[DFT-PBE] tetragonal AgInTe2 (silver indium telluride) (P-4m2, no. 115): V/N = 34.7 Å³ per atom [experiment: AgInTe2 (I-42d): volume 33.02 Å³/atom (diffraction)]
[DFT-PBE] hexagonal Ti3W2Si3 (P63/mcm, no. 193): electronic density of states near the Fermi level (within about 0.4 eV) = 0.690 states/eV per atom
[SevenNet-0 (machine-learned potential)] orthorhombic PtNi3Ge4 (Pmc21, no. 26), ε_[100] = +4.5%, uniaxial: V/N = 14.5 Å³ per atom
[DFT-PBE] AlN (aluminum nitride), ε_[11-20] = -1%, uniaxial: cell parameter a = 3.128 angstrom, c lattice constant = 5.026 angstrom, theoretical density = 3.218 g/cm³, average nearest-neighbour interatomic distance = 1.896 angstrom, d_min(Al–first shell) = 1.896 angstrom, longest Al bond length in the first coordination shell = 1.913 angstrom [experiment: unstrained AlN (P63mc): a = 3.112, c = 4.98 Å; unstrained AlN (wurtzite, P63mc): density 3.26 g/cm³ (300 K)]
[DFT-PBEsol] AuSbAsCl (R3m): computed VBM–CBM gap = 0.00 eV
[SevenNet-0 (machine-learned potential)] orthorhombic TiTaNbAl9 (Fmm2, no. 42): V/N = 16.0 Å³ per atom
[r2SCAN+D3(BJ)] monoclinic Ta3NbO10 (Pm, no. 6): V/N = 13.8 Å³ per atom
[r2SCAN+rVV10] trigonal Ni2NBr (P3m1, no. 156), under 20 GPa pressure: electronic density of states near the Fermi level (within about 0.2 eV) = 0.892 states/eV per atom